Compound  Space group  System  Theory  Calculated band gap [eV]  experiment
SrFe2HfO6  R3  -  r2SCANh  3.04  -
LaBiAl2O6  P42/mcm  P = 16 GPa  GGA-PBEsol  3.02  -
NbP  I41md  biaxially strained by -2% in the (110) plane  PBE0  0.00  unstrained NbP (I41md): band gap = 0 eV (a metal, no gap)
MnCo3PbGa3  R3  -  r2SCAN+rVV10  0.00  -
Ba2SnTiO6  P4/mmm  -  PBEsol0  3.97  -
calcite-type CrBO3  -  FM spin arrangement  PW91  1.51  -
TaMoS4  -  sheet  rev-vdW-DF2  0.00  -
BaMgTe4  P21/c  on the lattice of CaMgTe4  GGA-PBE  1.02  -
CdZn5S6  Cm  +2.4% biaxial strain in the (100) plane  GGA-PBE  1.59  -
InAlP2  P-4m2  -  GGA-PBEsol  1.48  Al0.5In0.5P (alloy, F-43m): smallest direct gap = 2.61 eV (film, 6e+17 carriers per cm³, p-type cladding layer in laser structure, photoreflectance)
TiO2  Fd-3m  +1.5% biaxial strain in the (001) plane  HSE  4.95  unstrained TiO2 (phase not stated): band gap = 3.2 eV
Ta2NbAsO10  Amm2  biaxially strained by +3% in the (001) plane  HSE06@PBE  4.42  -
Ba3PbHf2O9  P4/mmm  -  r²SCAN  1.32  -
H2O  P42nm  under uniaxial strain of +1.2% in the [001] direction  HSE  7.58  unstrained H2O (ice, P63/mmc): optical gap = 7.4 eV (ultraviolet absorption edge)
orthorhombic MgGeN2  -  uniaxially strained by +1.5% along [001], zero transverse strain  HSE06@PBE  4.02  MgGeN2 (Pna21): band gap = 4.28 eV (film, optical transmittance)
AlB5P6  Amm2  at 3 GPa  PBE+D3(BJ)  0.00  -
Mg3CdS4  P-6m2  -  HSE06@PBE  2.90  -
Ti3W4  Fmmm  under uniaxial strain of +1.6% in the [001] direction  GGA-PBE  0.00  -
BaPb2As2O8  P1  biaxially strained by -1% in the (010) plane  PBE0@PBE  5.44  -
In2PAs  P-4m2  +1.6% biaxial strain in the (110) plane  SCAN  0.27  -
zinc-blende MgSe  F-43m  -  HSE03  3.31  band gap = 4.05 eV (zinc blende, 300 K)
IrCo3  Pm-3m  -  GGA-PBE  0.00  -
BiPF10  P-1  +3% biaxial strain in the (010) plane, other dimensions held  HSE06@PBE  3.89  -
C14 HfAl2  P63/mmc  biaxially strained by +1% in the (0001) plane  GGA-PBEsol  0.00  -